Calculated properties

Experimentally, GaSe (P63mc) has a band gap of 2.3 eV (film, 3 layers, 77 K, scanning tunnelling spectroscopy). Within GW (G₀W₀@PBEsol), 4H-GaSe (+2% uniaxial strain along [11-20], other dimensions held) is found to have a computed lowest direct bandgap of 1.653 eV. Within HISS, K3 S1 Sc3 Se2 Te3 (Cm) (+1.6% uniaxial strain along [100]) is found to have a computed lowest direct bandgap of 2.707 eV.